First-principles data

Task: estimate the HSE06 result for monoclinic GaAlO3 [C2/m].
Answer: theoretical lowest direct bandgap 5.22 eV, crystallographic density Dx 4.89 g cm⁻³ and signed distance to the hull of all other phases (positive above) 1 meV atom⁻¹
When GaAlO3 (alloy, R-3c) is measured, the band gap is 6.45 eV (film, XPS energy-loss onset).

Task: estimate the r²SCAN+rVV10 result for Sn2ZnMgAs4 [I-4].
Answer: enthalpy of formation -0.32 eV per atom

Q: What does r²SCAN+U give for FeZn2Li3O6 [C2/m]?
A: The bulk elastic modulus is 118 GPa.

Q: What does r2SCAN give for the (001) surface of Hf3Os2Au2 [I4/mmm]?
A: The work function Φ is 4.91 eV.

Task: estimate the HSE06+D3 result for LiCdZnInS4 [P2/m].
Answer: magnetic moment 0.00 Bohr magnetons per atom

Q: What does r2SCAN give for a (001)-oriented surface of Ir2FeMg2 [I4/mmm]?
A: The work function Φ is 2.77 eV.

Task: estimate the r2SCAN result for the (10-10) surface of Sn2(CN2)3 [R-3c].
Answer: surface formation energy 0.30 J/m^2

Q: What does r2SCAN give for Sn2CoY [P21/m]?
A: The magnetic moment is 0.00 Bohr magnetons per atom.

Q: What does r²SCAN+rVV10 give for ReTe3 [I4mm]?
A: The shear modulus G is 10 GPa and the Young modulus is 27 GPa.

Task: estimate the HSEsol result for AuBi7K24Cl48 [P-1].
Answer: enthalpy of formation -1.68 eV per atom

Q: What does DD-r²SCANH with spin-orbit coupling give for KBTeO5 [Pna21]?
A: The smallest vertical gap relative to the band gap Eg, both from DD-r2SCANH is 0.00 eV.

Task: estimate the HSE06 result for rhombohedral TiBaO3.
Answer: theoretical lowest direct bandgap 4.33 eV
When TiBaO3 (P4mm) is measured, the smallest direct gap is 3.05 eV (298 K, optical absorption).

Q: What does r2SCAN give for Ni3CoCa2Si4 [P-4m2]?
A: The mean atomic volume is 15.1 A^3/atom.

Task: estimate the r²SCAN+U result for Ba2CuAs2O8 [C2/m].
Answer: magnetic moment 0.00 Bohr magnetons per atom

Task: estimate the r2SCAN result for a neutral vacancy on the O sublattice (VO) in Si5As6O25 [R3].
Answer: vacancy-induced change in total magnetic moment 0.00 Bohr magnetons

Task: estimate the the study of doping limits (r²SCAN+rVV10, against HSE06's band edges) result for Zn2CdMgSe4 [I-42m].
Answer: p-type Fermi level limit above Ev -0.08 eV, n-type doping limit below the conduction band minimum -0.19 eV and larger of the doping-limit offsets EC − E_lim(n) and E_lim(p) − EV -0.08 eV

Q: What does the study of adsorption in HSE06+D4 (starting from r²SCAN's structures) give for the (132) surface of Cu2AuZn3 [Immm]?
A: The ΔE_ads of H (HSE06-D4) is -0.23 eV, the ΔE_ads(CO) at the HSE06-D4 level is -0.58 eV and the ΔΔE_ads(H − CO) with the D4-corrected HSE06 hybrid functional is 0.35 eV.

Task: estimate the HSE06 result for BiLu3S6 [C2/m].
Answer: theoretical lowest direct bandgap 2.54 eV

Task: estimate the r2SCAN result for beta-V2N [P-31m].
Answer: shear modulus G 151 GPa and Young modulus 385 GPa

Q: What does r2SCAN give for GaCsH3 [P-1]?
A: The crystallographic density Dx is 3.44 g cm⁻³, the signed distance to the hull of all other phases (positive above) is 3 meV atom⁻¹ and the cohesive energy is 2.40 eV per atom.

Q: What does r²SCAN+rVV10 give for V2Mg3O8 [Cmce]?
A: The enthalpy of formation is -2.88 eV per atom.

Task: estimate the HSEsol result for Mg4Al6O12Te [I-43m].
Answer: theoretical lowest direct bandgap 4.46 eV, crystallographic density Dx 2.96 g cm⁻³ and signed distance to the hull of all other phases (positive above) 61 meV atom⁻¹

Q: What does HSE06 give for Al2Be7C2N4 [R-3c]?
A: The theoretical lowest direct bandgap is 4.99 eV.

Q: What does r2SCAN give for IrRh5Se8 [P2/m]?
A: The shear modulus G is 62 GPa and the Young modulus is 161 GPa.